{"compound": "tantalum nickel phosphide (Ta4Ni3P)", "space_group": "I4/mcm", "method": "DFT (PBE)", "net spin moment [μ_B/atom]": 0.00}
{"compound": "La2Bi4Te7F4", "space_group": "R-3m", "method": "r2SCAN+rVV10", "net spin moment [μ_B/atom]": 0.00}
{"compound": "calcium indium telluride (Ca3In2Te4)", "space_group": "P-3m1", "method": "DFT (r2SCAN)", "net spin moment [μ_B/atom]": 0.00}
{"compound": "Mn3OF4", "space_group": "C2/c", "method": "r2SCAN+U", "net spin moment [μ_B/atom]": 0.00}
{"compound": "sodium thulium silver telluride (Na3Tm5Ag2Te10)", "space_group": "C2/m", "method": "HSEsol", "remark": "4f moments left out", "net spin moment [μ_B/atom]": 0.00}
{"compound": "CaPd3O4", "space_group": "Pm-3n", "method": "DFT (PBE)", "net spin moment [μ_B/atom]": 0.00}
{"compound": "manganese chloride (Mn3Cl8)", "space_group": "C2/m", "method": "r2SCAN+rVV10", "remark": "the magnetic order is undecided", "net spin moment [μ_B/atom]": 0.28}
{"compound": "Mn4NiRh2Pd intermetallic", "space_group": "I4/mmm", "method": "DFT (r2SCAN)", "net spin moment [μ_B/atom]": 2.28}
{"compound": "magnesium hafnium fluoride (MgHfF6)", "space_group": "Fm-3m", "method": "r2SCAN+rVV10", "net spin moment [μ_B/atom]": 0.00}
{"compound": "EuLuAl2O6", "space_group": "Pmc21", "method": "DFT (r2SCAN)", "net spin moment [μ_B/atom]": 0.60}
{"compound": "calcium cobalt manganese oxide (Ca3CoMn6O16)", "space_group": "Cm", "method": "DFT (r2SCAN)", "net spin moment [μ_B/atom]": 0.00}
{"compound": "K2HgBr4", "space_group": "Fd-3m", "method": "DFT (r2SCAN)", "net spin moment [μ_B/atom]": 0.00}
{"compound": "scandium lead oxide (Sc3PbO)", "space_group": "Pm-3m", "method": "DFT (PBE)", "net spin moment [μ_B/atom]": 0.00}
{"compound": "vanadium dioxide (VO2)", "space_group": "Pca2_1", "method": "DFT (PBE)", "net spin moment [μ_B/atom]": 0.33}
{"compound": "ThAs2O7", "space_group": "P6_3/mmc", "method": "DFT (PBE)", "net spin moment [μ_B/atom]": 0.00}
{"compound": "yttrium nickel phosphide (YNi4P2)", "space_group": "P4_2/mnm", "method": "DFT (r2SCAN)", "net spin moment [μ_B/atom]": 0.00}
{"compound": "Gd2Ti2O7", "space_group": "Fd-3m", "method": "r2SCAN+U", "net spin moment [μ_B/atom]": 0.00}
{"compound": "Pt7Cu intermetallic", "space_group": "Fm-3m", "method": "DFT (r2SCAN)", "net spin moment [μ_B/atom]": 0.00}
{"compound": "manganese titanium nitride (MnTi3N4)", "space_group": "R-3m", "method": "DFT (r2SCAN)", "net spin moment [μ_B/atom]": 0.00}
{"compound": "manganese nickel copper germanide (MnNiCuGe)", "space_group": "F-43m", "method": "DFT (r2SCAN)", "net spin moment [μ_B/atom]": 1.02}
{"compound": "Gd2Co6Ni11 intermetallic", "space_group": "R-3m", "method": "DFT (PBE)", "net spin moment [μ_B/atom]": 0.01}
{"compound": "TaTeI", "space_group": "R3m", "method": "DFT (r2SCAN)", "net spin moment [μ_B/atom]": 0.00}
{"compound": "Mn2CoGa intermetallic", "space_group": "Imm2", "method": "DFT (r2SCAN)", "net spin moment [μ_B/atom]": 0.00, "experimental value": "Mn2CoGa (F-43m): saturation moment per atom = 0.525 μB (5 K, magnetometry)"}
{"compound": "lithium barium tin selenide (Li2BaSnSe4)", "space_group": "I-42m", "method": "r2SCAN+rVV10", "net spin moment [μ_B/atom]": 0.00}
{"compound": "ThCr2Si2-type BaPd2As2", "space_group": "I4/mmm", "method": "DFT (r2SCAN)", "net spin moment [μ_B/atom]": 0.00}
{"compound": "palladium vanadium sulfide (PdV2S4)", "space_group": "P-1", "method": "DFT (r2SCAN)", "net spin moment [μ_B/atom]": 0.00}
{"compound": "Mn2Au intermetallic", "space_group": "C2/c", "method": "DFT (r2SCAN)", "net spin moment [μ_B/atom]": 0.02}
{"compound": "cesium tungsten bromide (Cs3W2Br9)", "space_group": "R3m", "method": "r2SCAN+rVV10", "net spin moment [μ_B/atom]": 0.43}
{"compound": "V3HC2O2", "space_group": "P-3m1", "method": "DFT (PBE)", "net spin moment [μ_B/atom]": 0.00}
{"compound": "Na2GaBO4", "space_group": "I-4", "method": "DFT (r2SCAN)", "net spin moment [μ_B/atom]": 0.00}
{"compound": "ThPtAl intermetallic", "space_group": "P-62m", "method": "DFT (r2SCAN)", "net spin moment [μ_B/atom]": 0.00}
{"compound": "magnesium indium chloride (MgIn2Cl4)", "space_group": "I-42d", "method": "DFT (PBE)", "net spin moment [μ_B/atom]": 0.00}